Compound  Symmetry  Case  lab value  Method  Atomic volume [Å³/atom]
Ca1 Fe4 O8  R-3m, no. 166  -  -  DFT-PBE  12
Mg5 S5 Se1 Zn1  P2, no. 3  -  -  DFT-PBEsol  23
AlB2N3  Cm  at 3 GPa  -  r²SCAN+rVV10  9
Al1 Ga1 N1 P1  Cm, no. 8  -1.6% biaxial strain in the (001) plane  -  DFT-r2SCAN  15
Pb2 S1 Te2 Zn1  P3m1, no. 156  -  -  RPBE  39
Ag2PdSn  P4/nmm  -  -  DFT-PBEsol  17
MoReSe4  P-6m2  -  -  rev-vdW-DF2  20
fluorite magnesium difluoride  -  -  MgF2 (P42/mnm): volume 10.87 Å³/atom (diffraction)  DFT-r2SCAN  10